According to r2SCAN+D4, ZrCl2 [No. 194] has a theoretical band gap of 1.01 eV.

According to DFT-HSE06, Ba(N3)2 [C2/m] has a theoretical band gap of 4.30 eV.

According to HSE06 with spin-orbit coupling, LiPa7P4S12 [P1] has a theoretical band gap of 1.34 eV.

At the DD-r2SCANH with spin-orbit coupling level, WPbSr2O6 [No. 14] shows a theoretical band gap of 3.03 eV.

According to DFT-HSE06, In3Ga2Cl7 [R3] has a theoretical band gap of 3.56 eV.

According to DFT-HSE06, Sn3SrSe4 [No. 160] has a theoretical band gap of 0.41 eV.

According to DD-r2SCANH, LiOH [No. 129] has a theoretical band gap of 8.94 eV.

According to r2SCAN+rVV10, ThZnSi [P63/mmc] has a theoretical band gap of 0.00 eV.

As measured, SrGeO3 (Pm-3m) has a band gap of 2.7 eV (cubic perovskite). At the DFT-HSE06 level, perovskite SrGeO3 shows a theoretical band gap of 2.01 eV.

According to DFT-HSE06, WSnO3F2 [No. 1] has a theoretical band gap of 2.25 eV.

At the DFT-HSE06 level, Ga2Hg3S2Br4 [No. 58] shows a theoretical band gap of 2.93 eV.

According to DFT-r2SCAN, PdCuLiO2 [No. 63] has a theoretical band gap of 0.00 eV.

At the DFT-HSE06 level, ScYBrCl2 [No. 12] shows a theoretical band gap of 1.14 eV.

At the r2SCAN+rVV10 level, In2PbS4 [No. 227] shows a theoretical band gap of 0.78 eV.

Experimentally, PdCs2Br6 (Fm-3m) has a band gap of 1.6 eV (indirect). At the r2SCAN+rVV10 level, PdCs2Br6 [No. 164] shows a theoretical band gap of 0.94 eV.

At the DFT-HSE06 level, Rb2ThF6 [P-62m] shows a theoretical band gap of 8.82 eV.

According to r2SCAN+rVV10, GaScCs2Cl6 [No. 225] has a theoretical band gap of 2.94 eV.

At the DFT-HSE06 level, SrHBr [No. 129] shows a theoretical band gap of 4.82 eV.

At the r2SCAN+rVV10 level, CaNb2O6 [Aea2] shows a theoretical band gap of 4.17 eV.

According to r2SCAN+rVV10, ordered SrI1.5Br0.5 [No. 4] has a theoretical band gap of 4.50 eV.

According to DFT-r2SCAN, KAsF6 [No. 216] has a theoretical band gap of 6.76 eV.

At the GW (G₀W₀@r2SCAN) level, ordered Mg0.2Cd0.8Se [No. 82] (start: r²SCAN) shows a theoretical band gap of 2.31 eV.

At the DFT-PBEsol level, Pt2TiK3 [No. 164] shows a theoretical band gap of 0.00 eV.

According to DFT-HSE06, SnPbI4 [No. 26] has a theoretical band gap of 2.57 eV.

At the DFT-r2SCAN level, ordered CaMg1.5Cd0.5 [No. 194] shows a theoretical band gap of 0.00 eV.

According to DFT-HSE06, CsPaO3 [Pm-3m] has a theoretical band gap of 4.78 eV.

According to DD-r2SCANH with spin-orbit coupling, NbInCa2O6 [No. 14] has a theoretical band gap of 5.99 eV.

At the DFT-HSE06 level, RhCaRbH6 [No. 216] shows a theoretical band gap of 4.18 eV.

According to DFT-HSE06, BaS2H2 [No. 11] has a theoretical band gap of 4.48 eV.

At the r2SCAN+rVV10 level, SnAgSr [No. 194] shows a theoretical band gap of 0.00 eV.

At the G0W0 with spin-orbit coupling level, LiSbP2Se6 [P-31c] shows a theoretical band gap of 2.00 eV.

At the DFT-r2SCAN level, Al4RhLi3 [No. 160] shows a theoretical band gap of 0.00 eV.